First-principles data

According to LDA, O5TiW [Amm2, #38] (uniaxial strain ε = -1.6% along [010]) has a density of states within about 0.2 eV of the Fermi energy of 0.094 states/eV per atom, an E(ε) − E(0) of 3.425 meV atom⁻¹ and an axial stress under uniaxial loading (tensile positive) of -5.052 GPa. At the PBE level, AsCo3Mn3PSb [P-6, #174] shows a length of lattice vector a of 6.164 Å, a c lattice constant of 3.607 Å, a theoretical density of 7.966 g cm⁻³, a ⟨d_NN⟩ of 2.341 Å, a minimum distance from Mn to its nearest neighbors of 2.453 Å and a maximum first-shell Mn–neighbour separation r_max of 3.100 Å. At the SevenNet-l3i5 (machine-learned potential) level, Ag3Sn [Pm-3m, #221] shows a shear modulus (VRH average) of 10.09 GPa, a modulus of elasticity (Hill average) of 28.95 GPa, a C11 of 89.59 GPa, a C12 of 65.71 GPa, a C44 of 9.02 GPa and a Poisson's ratio (Hill) of 0.434. Experiment gives Ag3Sn (Pmmn) a Young's modulus of 75 GPa (nanoindentation). According to PET-OMAD-S (machine-learned potential), Al5CuPt2 [Pm, #6] (under biaxial strain of +3% in the (010) plane) has an E(ε) − E(0) of 15.37 meV atom⁻¹ and a mean biaxial stress (tension positive) of 5.537 GPa. At the PBEsol level, Ga4InN5 [R-3m] shows an average volume per atom of 10.0 Å³/atom. According to PBEsol, wurtzite cadmium(II) telluride [P63mc, #186] has an average volume per atom of 34.2 Å³/atom. In the lab, CdTe (F-43m) shows a volume of 34.01 Å³/atom (diffraction). At the LDA level, AlH3 (aluminum trihydride) [R-3c, #167] (under biaxial strain of -1.6% in the (0001) plane) shows an average volume per atom of 7.6 Å³/atom. In experiments on unstrained AlH3 (Pnnm), the volume is 9.52 Å³/atom (293 K, diffraction). According to PBE+D3(BJ), Cs2Pb2Cl3I3 [P-4m2] has an E_form of -1.44 eV per atom. At the LDA level, hexagonal cadmium monosulfide shows a calculated direct band gap of 0.825 eV. Measurements on it find a band gap of 2.4 eV (greenockite). According to Stillinger-Weber (force field), ordered Cd0.5Hg0.5S [P3m1, #156] (+2.4% (10-10) biaxial strain, out-of-plane dimension fixed) (remark: without LO-TO splitting) has a highest Γ-point phonon frequency of 356 1/cm. According to PBE0@PBE, Pd3Rb2Se4 [Fddd, #70] (uniaxial strain ε = +2% along [010]) has a calculated direct band gap of 2.656 eV. At the r²SCAN level, GeSeTh [I4/mmm, #139] (uniaxial strain ε = +2.4% along [100]) (remark: doubtful) shows a density of states within about 0.2 eV of the Fermi energy of 0.143 states/eV per atom. According to PBE+D3(BJ), B1 indium(II) selenide has an aggregate compressional wave velocity V_P of 3.490 km s⁻¹, a polycrystalline transverse sound velocity of 1.620 km s⁻¹ and an elastic-constant Debye temperature T_D of 186.0 K. Experiment gives InSe (hexagonal) a Debye temperature of 190 K. According to revPBE, Rh (elemental rhodium) [Fm-3m, #225] has a density of states within about 0.2 eV of the Fermi energy of 1.421 states/eV per atom and an average v_F of 5.707 10⁵ m/s. According to PET-MAD-S 1.6 (machine-learned potential), alpha-wolfram (under biaxial strain of +1.5% in the (110) plane) has an average volume per atom of 16.2 Å³/atom. In the lab, unstrained W (Im-3m) shows a volume of 15.85 Å³/atom (diffraction). At the optB88-vdW level, FeCl2 (iron dichloride) [Pnn2, #34] shows a maximum spin magnetic moment on a single atom of 3.480 μB. Measurements on FeCl2 (hexagonal, R-3m) find an ordered moment of 4.4 μB (for Fe, neutron diffraction).